Calculated properties

Q: What does rev-vdW-DF2 give for monoclinic Br2La2Si (space group C2/m)?
A: The lattice constant a is 7.565 Å, the lattice constant b is 4.380 Å, the lattice constant c is 10.27 Å, the density is 4.688 g/cm³, the mean distance to the nearest neighbour is 3.062 Å and the mean distance from Si to its 6 nearest neighbours is 3.047 Å.

Q: What does PBEsol give for tetragonal Gd2InPd2 (space group P4/mbm)?
A: The lattice constant a is 7.642 Å, the lattice constant c is 3.718 Å, the density is 9.820 g/cm³, the mean distance to the nearest neighbour is 2.843 Å and the shortest distance between two atoms is 2.770 Å.

Task: estimate the PBEsol result for L12 Fe3Ge.
Answer: lattice constant a 3.583 Å
In experiments on it, a = 3.66 Å (cubic L1_2 (ε1)).

Task: estimate the r2SCAN result for hexagonal PtSn.
Answer: lattice constant a 4.137 Å and lattice constant c 5.477 Å
In experiments on PtSn (P63/mmc), a = 4.111, c = 5.439 Å (NiAs type (B8), X-ray diffraction).

Task: estimate the r2SCAN result for Cs substituting for Rb in RbGaH2 (space group Pnma) (1 in 16).
Answer: lattice constant a 7.507 Å, lattice constant b 4.488 Å, lattice constant c 9.506 Å, mean distance from the doped site to its 8 nearest neighbours 3.104 Å and change in volume per atom 0.870 %

Q: What does r2SCAN give for Mo substituting for Ti in Hf2TiInN (space group P4/mmm) (1 in 6)?
A: The lattice constant a is 4.515 Å, the lattice constant c is 4.076 Å, the mean distance from the doped site to its 2 nearest neighbours is 2.161 Å and the change in volume per atom is 0.008 %.

Task: estimate the PBEsol result for tetragonal HfSSi (space group P4/nmm).
Answer: lattice constant a 3.504 Å, lattice constant c 7.938 Å, density 8.133 g/cm³, mean distance to the nearest neighbour 2.579 Å and mean distance from S to its 5 nearest neighbours 2.656 Å
Experimentally, HfSSi (P4/nmm) has a = 3.52, c = 8 Å (diffraction).

Task: estimate the r2SCAN result for monoclinic C3NbV2W (space group Cm).
Answer: lattice constant a 5.177 Å, lattice constant b 2.990 Å, lattice constant c 9.889 Å, density 9.137 g/cm³, mean distance to the nearest neighbour 2.083 Å and mean distance from V to its 3 nearest neighbours 2.046 Å